{"compound": "trigonal ordered Ga0.5Al0.5P", "space_group": "P3m1", "system": "under uniaxial strain of +1.6% in the [0001] direction, other dimensions fixed", "method": "DFT (PBE)", "lowest ω_opt(Γ) (< 0 if imaginary) [1/cm]": 94.30}
{"compound": "W3MoTe8", "space_group": "Imm2", "method": "DFT-LDA", "remark": "doubtful: it includes the strain energy of another functional's geometry", "ΔH_f [eV atom⁻¹]": -0.09}
{"compound": "HfNbTi2O8", "space_group": "Cmm2", "system": "+3% shear strain between [100] and [001]", "method": "DFT (PBEsol)", "remark": "doubtful", "average DOS within approximately ±0.4 eV of the Fermi level [states/eV per atom]": 0.346, "spin polarisation near the Fermi level [%]": 37.94}
{"compound": "monoclinic Li6Fe5NiO12", "space_group": "C2/m", "method": "PBE+U", "a-axis lattice constant [Å]": 5.108, "unit cell dimension b [Å]": 8.848, "unit-cell parameter c [Å]": 10.15, "β angle of the conventional unit cell [°]": 99.50}
{"compound": "tetragonal tungsten(VI) oxide", "space_group": "P4/ncc", "system": "-3% (100) biaxial strain", "method": "DFT (PBE)", "unit-cell parameter c [Å]": 7.730, "mass density [g cm⁻³]": 7.154, "average nearest-neighbor distance [Å]": 1.843, "shortest bond length from O to its first coordination sphere [Å]": 1.781, "longest center-to-vertex distance in the O coordination polyhedron [Å]": 1.918, "ε_⊥ (normal to the (100) plane) [%]": 0.661, "experimental value": "unstrained WO3 (P21/c): density = 7.16 g/cm³ (crystalline, approximate); unstrained WO3 (P4/ncc): a = 5.288, c = 7.863 Å (diffraction)"}
{"compound": "hexagonal ordered GaSe0.25S0.75", "space_group": "P-6m2", "method": "PBE+D3(BJ)", "effective mass of electrons [m_0]": 0.18}
{"compound": "rhombohedral Ta3WMo3", "space_group": "R3m", "system": "-1.5% (0001) biaxial strain", "method": "DFT (PBEsol)", "volume [Å^3/atom]": 16.0}
{"compound": "hexagonal PdNi", "space_group": "P-6m2", "system": "-0.75% (10-10) biaxial strain", "method": "DFT (PBEsol)", "average DOS within approximately ±0.2 eV of the Fermi level [states/eV per atom]": 1.964, "average band velocity magnitude at E_F [10⁵ m/s]": 2.025, "spin polarisation near the Fermi level [%]": -83.14, "maximum local spin moment [μ_B]": 0.874}